Crystal, Symmetry, System, Theory, Result, experimental value
MnFePdNi, P4mm, -, r²SCAN, lattice constant a 2.740 Å; lattice constant c 6.974 Å; density 8.750 g/cm³; mean distance to the nearest neighbour 2.550 Å, -
Li4Fe3NiO8, R-3m, -, PBE+U, lattice constant a 5.914 Å; lattice constant c 14.63 Å, -
SiO₂, P6₂22, -, GGA-PBE, lattice constant a 5.107 Å; lattice constant c 5.588 Å; density 2.372 g/cm³; mean distance to the nearest neighbour 1.623 Å, "a = 5.02, c = 5.48 Å (β-quartz), density 2533 kg/m³, or 2.533 g/cm³ (β-quartz, high-temperature phase)"
Si4GeC3, P-43m, -, GGA-PBE, lattice constant a 4.698 Å; density 3.538 g/cm³; mean distance to the nearest neighbour 2.010 Å, -
Mg2MnGaAl2, C2/m, -, GGA-PBE, lattice constant a 8.755 Å; lattice constant b 5.409 Å; lattice constant c 8.496 Å; β of the conventional cell 90.40 °, -
zinc-blende GeC, -, +3.6% uniaxial strain along [111], GGA-PBE, lattice constant a 4.654 Å; density 5.583 g/cm³; mean distance to the nearest neighbour 2.003 Å; shortest distance from C to its first shell of neighbours 2.003 Å; longest distance from C to its first shell of neighbours 2.052 Å; mean transverse strain -0.307 %, -
Pb₂FeTaO₆, Pmm2, at 1.5 GPa, GGA-PBE, lattice constant a 3.970 Å; lattice constant b 8.239 Å; lattice constant c 4.015 Å; density 9.448 g/cm³; mean distance to the nearest neighbour 2.067 Å; mean distance from the Fe site to its 5 nearest neighbours 2.026 Å, -
CuRu₂P₂I₂, F4̄3m, +0.5% uniaxial strain along [111], GGA-PBE, lattice constant a 10.63 Å; density 6.423 g/cm³; mean distance to the nearest neighbour 2.373 Å; shortest distance from P to its first shell of neighbours 2.312 Å; longest distance from P to its first shell of neighbours 2.438 Å, -
CuCdInO₃, P3m1, at 20 GPa, r²SCAN, lattice constant a 3.228 Å; lattice constant c 7.293 Å; density 8.547 g/cm³; mean distance to the nearest neighbour 2.149 Å; shortest distance from O to its first shell of neighbours 2.080 Å; longest distance from O to its first shell of neighbours 2.395 Å, -
ZnSiN2, P3m1, at 3 GPa, GGA-PBE, lattice constant a 3.058 Å; lattice constant c 5.238 Å; density 4.756 g/cm³; mean distance to the nearest neighbour 1.788 Å; shortest distance from Zn to its first shell of neighbours 1.948 Å; longest distance from Zn to its first shell of neighbours 2.095 Å, -
ZrPtSi, Pnma, -, GGA-PBE, lattice constant a 6.652 Å; lattice constant b 3.924 Å; lattice constant c 7.608 Å; density 10.52 g/cm³; mean distance to the nearest neighbour 2.588 Å; shortest distance from Zr to its first shell of neighbours 2.775 Å, "a = 6.597, b = 3.902, c = 7.54 Å (powder XRD, on the paper's own axes)"
Li₁₆Nb₂N₈O, R3̄, -, GGA-PBE, lattice constant a 5.974 Å; lattice constant c 25.44 Å; density 2.692 g/cm³; mean distance to the nearest neighbour 2.011 Å, "a = 5.984 Å (single crystal, single-crystal diffraction)"